{"formula": "mcbirneyite (Cu₃V₂O₈)", "case": "antimony replacing vanadium (Sb_V), 1 in every 4 substituted", "experimental value": "undoped Cu3V2O8 (P-1): band gap 2.18 eV (powder, diffuse reflectance)", "xc": "r²SCAN0", "computed widest gap near the Fermi level [eV]": 4.364, "computed gap between filled and empty levels [eV]": 4.364, "net spin moment of the cell [μB]": 6, "largest spin moment on one atom [μB]": 0.790}
{"formula": "HfPo", "sg": "P63/mmc", "case": "(11-20) surface, 3.7 Å film", "xc": "PET-MAD-S 1.6 (machine-learned potential)", "surface energy [J/m2]": 0.57}